| crystal | space group | system | observed | method | remark | result |
|---|---|---|---|---|---|---|
| Si | Ia-3 | -0.5% biaxial strain in the (111) plane | - | HSEsol | - | ΔE vs. the undeformed cell 0.654 meV/atom; mean biaxial stress (tension positive) -1.081 GPa |
| AlY$_2$Si$_2$ | Immm | (001)-plane biaxial strain: +1% | - | MS2 | - | DOS near E$_F$ (about ±0.2 eV) 0.464 states/eV per atom |
| AlAu | P-3m1 | 4 + 4 superlattice | - | EAM (force field) | doubtful: it relaxed to a cell whose proportions differ from the given one's by over 8% | V/N 17.1 Å3/atom |
| Cs3RbAuI2Cl | Pm | - | - | r2SCAN | - | V/N 50.0 Å3/atom |
| InGaTe2 | P4/mmm | - | - | HSE06 | - | DOS near E$_F$ (about ±0.2 eV) 0.390 states/eV per atom; mean Fermi speed 8.458 10⁵ m/s |
| SnBaKRbI$_6$ | R3 | - | - | HSE06 | - | hole effective mass (harmonic mean over directions) 1.153 m_e; Voigt–Reuss–Hill shear modulus 4.22 GPa; VRH-averaged elastic modulus E 11.46 GPa; stiffness matrix element C11 20.44 GPa; stiffness matrix element C12 12.47 GPa; stiffness matrix element C13 11.06 GPa |
| SC16 GaAs | Pa-3 | +2.25% (111) biaxial strain, out-of-plane dimension fixed | - | GFN1-xTB (tight binding) | - | wavenumber of the lowest-lying optical phonon at the Brillouin zone centre (negative if imaginary) 50.38 cm-1 |
| Ga$_3$InTe$_3$Se | P3m1 | (0001)-plane biaxial strain: -1.5% | - | rVV10 | without LO-TO splitting | ω$_{max}$(Γ) 271 cm-1 |
| TlPN2 | Fd-3m | - | - | rVV10 | - | enthalpy of formation -0.05 eV per atom |
| Zn$_2$Cd$_2$S$_3$Se | R3m | - | - | PBEsol | - | stiffness matrix element C13 44.28 GPa; stiffness matrix element C33 116.2 GPa; stiffness matrix element C44 19.28 GPa; ν$_H$ 0.344; longitudinal sound speed in the polycrystalline material 4.433 km/s; transverse acoustic velocity v$_T$ in polycrystalline form 2.162 km/s |
| Al$_4$GeHfO$_{10}$ | Amm2 | - | - | r2SCAN+D3(BJ) | doubtful: it includes the strain energy of another functional's geometry | enthalpy of formation -3.07 eV per atom |
| ZnGa2SnO6 | P-3m1 | - | - | HISS | - | calculated electronic band gap 2.08 eV |
| Al$_3$CuRu$_2$ | Amm2 | - | - | HSE06 | - | V/N 13.4 Å3/atom |
| ZnRu$_2$La$_2$ | Immm | - | - | PET-OMat-S (machine-learned potential) | without LO-TO splitting | ω$_{max}$(Γ) 202 cm-1 |
| In$_2$CuCa | Cmcm | at 1 GPa | In2CuCa (Cmcm) at ambient pressure: volume 22.09 Å³/atom (diffraction) | HISS | - | V/N 22.0 Å3/atom |
| InAl3P4 | I-42m | - | - | GFN1-xTB (tight binding) | - | V/N 22.6 Å3/atom |